PBEsol run on zinc-blende GaN in F-43m, (110) surface, 8.0 Å film (remark: doubtful: it includes the strain energy of another functional's geometry) finished: surface energy per unit area = 1.97 J/m2
r2SCAN+rVV10 run on NaCl-type chromium monotelluride, (001) face, 14.3-Å-thick slab finished: D(E) averaged from about 0.2 eV below to about 0.2 eV above EF = 0.458 states/eV per atom, spin polarization near the Fermi level = 100 %, maximum atom-resolved spin moment = 4.014 Bohr magnetons
revPBE run on rock-salt hafnium nitride finished: average volume per atom = 11.8 Å^3/atom; vs measured: volume 11.53 Å³/atom (diffraction)
SevenNet-0 (machine-learned potential) run on moganite (silica), (001) face, 3.4-Å-thick slab finished: surface energy per unit area = 0.87 J/m2; vs measured: SiO2 (amorphous): mean surface energy 0.259 J/m² (296 K, surface enthalpy, dried precipitated silica gel, heat of solution calorimetry)
PBE+D3(BJ) run on Ga2TeSe in R3m, I_Te, (0001) biaxial strain ε∥ = -1% (ordered-cell indexing), 1 of 7 sublattice sites finished: energy of substitution = 0.47 eV
PBE run on AgCuAl, slab model of the (100) surface, t ≈ 8 Å, outermost Ag atoms replaced with Ni finished: WF = 4.35 eV
PBE run on IrCoAl2 in P4/mmm, (110) face, 6.2-Å-thick slab finished: magnetic moment = 0.11 μB/atom
vdW-DF-cx run on ZrNbC2 in R-3m, W_Nb, 1 out of 7 finished: D(E) averaged from about 0.4 eV below to about 0.4 eV above EF = 0.309 states/eV per atom
LDA (VWN) run on SnPtS2Se2 in P2/m, 2D form, 2 monolayers finished: calculated energy band gap = 0.86 eV
PBEsol run on CrB-type niobium monoboride, N_B, 1 out of 14 finished: D(E) averaged from about 0.4 eV below to about 0.4 eV above EF = 0.292 states/eV per atom
TPSS run on TiMoS4 in P-6m2, Se substituting for S (next to 3 Mo), 1 in 16 (remark: doubtful: it includes the strain energy of another functional's geometry) finished: energy of substitution = 0.19 eV
PET-MAD-S 1.6 (machine-learned potential) run on SiSn in Cm, (010) face, H-capped slab of thickness 6.3 Å finished: surface formation energy with respect to the bulk and H2 molecules = 0.346 J/m2
PBE+D3(BJ) run on titanium oxybromide in Pmmn, 2D form, number of layers: 1 finished: ⟨dNN⟩ = 2.181 Å, thickness d from the bottommost to the topmost atom = 5.270 Å, lattice parameter a = 3.338 Å, lattice parameter b = 3.975 Å
PW91 run on MgTiNi2Bi2 in R3m, (11-20) surface, 4.3 Å film finished: E_vac − E_CBM = 3.87 eV
PBEsol run on RuPd in P4/mmm finished: calculated energy band gap = 0.00 eV
r²SCAN run on hexagonal gadolinium chloride, (0001) face, 4.0-Å-thick slab finished: IP = 8.55 eV
PBEsol run on NaGaGe2O6 pyroxene finished: effective mass of electrons = 0.32 mₑ
PBEsol run on AlNbCSi in R3m, neutral Va_Si, calculated in a cell of 28 atoms finished: D(E) averaged from about 0.4 eV below to about 0.4 eV above EF = 0.335 states/eV per atom
r²SCAN run on Ti8C5 in R-3m, B_C (site 3 of 3), 1 out of 10 finished: energy of substitution = 1.37 eV
PBE run on CdCoC2O6 in R-3 finished: maximum atom-resolved spin moment = 2.621 Bohr magnetons, energy relative to the composition-weighted average of CdCO3 and CoCO3 in their R-3c forms = 1.480 meV atom⁻¹
PBE+D3(BJ) run on ScNbPTe2 in R3m, sheet, 3 layers finished: D(E) averaged from about 0.2 eV below to about 0.2 eV above EF = 0.705 states/eV per atom
PBE run on Fe3Co2Ni in Cmmm, (100) face, 5.7-Å-thick slab finished: D(E) averaged from about 0.2 eV below to about 0.2 eV above EF = 0.969 states/eV per atom, spin polarization near the Fermi level = -64.45 %, maximum atom-resolved spin moment = 3.009 Bohr magnetons
TPSS run on SnBiSbTe4 in R3m, 2D form, 2 monolayers (remark: doubtful) finished: E_vac − E_CBM = 4.40 eV
PBEsol run on Ta2NbC3 in P-3m1, neutral C vacancy (next to 3 Nb and 3 Ta), 24-atom cell finished: mean radial shift ⟨Δr⟩ of the defect's first neighbours (negative if inward) = 0.039 Å, largest host-atom relaxation distance = 0.043 Å
PBE run on L12 PtNi3 in Pm-3m, (111) surface, 6.3 Å film finished: spin polarization near the Fermi level = -75.26 %, maximum atom-resolved spin moment = 0.855 Bohr magnetons
optB88-vdW run on SnSiC2 in P-4m2 finished: ω_max(Γ) of the simulation cell = 693.9 cm^-1, energy relative to the composition-weighted average of SiC and SnC in their F-43m forms = 110.2 meV atom⁻¹
SCAN run on Ta2O5 in Cmmm finished: calculated energy band gap = 2.57 eV; vs measured: Ta2O5 (phase not stated): band gap 4.0 eV (n-type)
PBE run on L1₀-ordered AuAg, (101) face, 14.4-Å-thick slab finished: WF = 4.85 eV
r²SCAN run on CoIr2 in C2/c, (001) surface, 6.5 Å film (remark: doubtful: it includes the strain energy of another functional's geometry) finished: surface energy per unit area = 2.12 J/m2
PBE run on CuCrAsBr in R3m, (11-20) face, 5.6-Å-thick slab finished: E_vac − E_CBM = 3.66 eV
BLYP run on Ge5Si in P3m1 (remark: doubtful: it includes the strain energy of another functional's geometry) finished: formation energy = 0.04 eV atom⁻¹
PBE run on Si3CGe2 in Imm2, (100) face, 5.5-Å-thick slab finished: D(E) averaged from about 0.2 eV below to about 0.2 eV above EF = 0.401 states/eV per atom